Calculated properties

| Formula | Symmetry | System | Functional | Remark | Result | measured |
|---|---|---|---|---|---|---|
| SeTeW | Pm | nanosheet, 2L | DFT-PBEsol | - | electron affinity χ 3.75 eV | - |
| NTa | - | (11-20)-oriented film, ca. 10 Å thick | DFT (LDA) | - | calculated energy gap 0.00 eV | - |
| F3FeNa | Cmcm | - | r2SCAN+rVV10 | - | highest spin moment of any atom 3.476 Bohr magnetons | F3FeNa (Pnma): ordered moment 4.246 μB (for Fe, 2 K, neutron powder diffraction) |
| B1 CNb | - | (001)-oriented surface, 8.9 Å thick layer | MEAM (force field) | - | surface energy σ 2.45 J m-2 | CNb (Fm-3m): mean surface energy 2.35 J/m² |
| NbS4Sn | - | nanosheet | PET-MAD-S 1.6 (machine-learned potential) | - | average in-plane Young's modulus of the sheet 61.24 N/m | - |
| Al2AsGaPSb | P1 | - | PBEsol+D3 | doubtful: it includes the strain energy of another functional's geometry | mixing enthalpy with respect to Cm GaAl2PAs2 and Cm GaAl2PSb2 8.265 meV per atom | - |
| CdPbSe2 | R-3m | (11-20)-oriented surface, 6.2 Å thick layer | HSE06@PBE | - | electron affinity χ 4.17 eV | - |
| NbSe4W | P-3m1 | P atom occupying a Se lattice site (P_Se) (site 4 of 4), 1 out of 24 | DFT-PBE | - | density of states within about 0.4 eV of the Fermi energy 0.396 states/eV per atom | - |
| MgZnHF3 | Cmcm | - | PET-MAD-S 1.6 (machine-learned potential) | - | Voigt–Reuss–Hill shear modulus 43.63 GPa; E_Hill 112.5 GPa; Poisson's ratio from the Hill-averaged bulk and shear moduli 0.289; longitudinal acoustic velocity (polycrystalline average) 6.216 km/s; polycrystalline shear wave velocity 3.383 km/s; elastic Debye temperature θD 509.6 K | - |
| BiK2NbO6 | Fm-3m | - | DFT (r2SCAN) | doubtful | hole effective mass mh* harmonically averaged over directions 1.446 m_e | - |
| CoNi | Fd-3m | (001) surface, 5.2 Å film | DFT-PBEsol | - | ⟨dNN⟩ 2.413 Å; film thickness (nucleus to nucleus) 3.381 Å; minimum interatomic distance 2.407 Å | - |
| Pb2BiSb3O6S6 | P1 | - | DFT (r2SCAN) | doubtful | average electron effective mass 0.83 m_e | - |
| InGa3AlSb5 | Cm | neutral Sb vacancy (next to 4 Ga), 30-atom cell, from the pure elements | PET-OMat-S (machine-learned potential) | - | E_form 2.41 eV | - |
| C6Si5Ti | P3m1 | neutral Si-on-C antisite defect (Si_C) (site 4 of 6), pure-element reservoirs, 48-atom supercell | DFT (LDA) | doubtful: it includes the strain energy of another functional's geometry | E_form 3.51 eV | - |
| O6ThTi2 | C2/c | Hf atom occupying a Ti lattice site (Hf_Ti), 1 out of 8 | hybrid DFT (HSE06) | - | calculated max. energy gap near EF 4.885 eV; calculated HOMO-LUMO gap 4.885 eV | - |
| ordered Sn0.5Ge0.5 | Pmma | (100)-oriented surface, d_slab = 6.5 Å, hydrogen termination | DFT (LDA) | - | E_vac − E_VBM 4.69 eV | - |
| ordered ZrGe0.5Si0.5O4 | I-4 | neutral O vacancy (V_O) (next to 1 Si), pure-element reservoirs, 24-atom supercell | MACE-MPA-0 (machine-learned potential) | - | E_form 5.61 eV | - |
| bcc Ta | - | (110)-oriented surface, 13.9 Å thick layer | DFT (LDA) | - | WF 4.96 eV | work function 4.8 eV (single crystal, (110) face, linear temperature fit extrapolated to 0 K, thermionic emission) |
| ordered Sn0.75Ge0.25Te0.25Se0.75 | Cm | - | DFT-PBEsol | doubtful | mixing enthalpy with respect to R3m Sn3GeTe4 and R3m Sn3GeSe4 13.19 meV per atom | - |
| Ge2S2Sc2Se3 | P-3m1 | - | LDA (VWN) | doubtful: it includes the strain energy of another functional's geometry | mixing enthalpy with respect to P-3m1 Sc2Ge2Se5 and P-3m1 Sc2Ge2S5 13.87 meV per atom | - |
| gray selenium (Se) | - | neutral native Se interstitial (Se_i), supercell size: 27 atoms | hybrid DFT (HSE06) | - | calculated max. energy gap near EF 0.604 eV; calculated HOMO-LUMO gap 0.604 eV | undoped Se (P3121): band gap 1.79 eV |
| ε-In2S3 | - | (0001)-oriented surface, 5.8 Å thick layer | HSE06@PBE | - | calculated lowest direct bandgap 2.372 eV | bulk In2S3 (β, I41/amd): smallest direct gap 2.03 eV (300 K, optical) |
| Co2CuNi2Pd3 | Pmm2 | - | EAM (force field) | - | bulk modulus B 156 GPa | - |
| MnP-type CoP | - | (100)-oriented surface, 5.0 Å thick layer | DFT-PBEsol | - | density of states within about 0.2 eV of the Fermi energy 0.835 states/eV per atom | - |
| Co3Ge2 | P-6m2 | (11-20) surface, 5.9 Å film | DFT-PBE | - | WF 4.76 eV | - |
| Hf2S2Se4Zr | Cm | nanosheet, 2L | r2SCAN+rVV10 | doubtful | E_vac − E_VBM 5.89 eV | - |
| Mn3NiO8Ti2 | R-3m | - | SevenNet-0 (machine-learned potential) | not the ground state | Voigt–Reuss–Hill shear modulus 46.66 GPa; E_Hill 126.9 GPa; Γ-point frequency of the computational cell's topmost phonon branch 705.9 cm^-1; mixing enthalpy with respect to Fd-3m Ni2TiO4 and Fd-3m Mn2TiO4 2.713 meV per atom; Poisson's ratio from the Hill-averaged bulk and shear moduli 0.360; longitudinal acoustic velocity (polycrystalline average) 6.833 km/s | - |
| GeLi2O4Zn | Pc | N atom occupying an O lattice site (N_O) (site 3 of 4), N doping level: 6.25% | HSE06@PBE | - | calculated HOMO-LUMO gap 2.480 eV; net spin magnetic moment per cell 1 Bohr magnetons; highest spin moment of any atom 0.278 Bohr magnetons | - |
| C3Hf2NZr2 | C2/m | at a (10-10) biaxial strain of +0.8%, indices referred to the ordered structure's axes | DFT-PBE | - | density of states within about 0.4 eV of the Fermi energy 0.170 states/eV per atom | - |
| GeSi10Sn | Cm | neutral Si vacancy (V_Si) (site 2 of 6), supercell size: 36 atoms | PBE0 | - | net spin magnetic moment per cell 0.000 Bohr magnetons; highest spin moment of any atom 0.000 Bohr magnetons | - |
| antifluorite Li2Te | Fm-3m | As atom occupying a Te lattice site (As_Te), As doping level: 12.5% | DFT-PBEsol | doubtful: the moment doesn't fit the electron count, so bands are partly filled on this k-mesh | net spin magnetic moment per cell 0.777 Bohr magnetons; highest spin moment of any atom 0.182 Bohr magnetons | - |
| LaPd2Sb2 | P4/nmm | (100) surface, 6.9 Å film | DFT-PBE | - | WF 4.03 eV | - |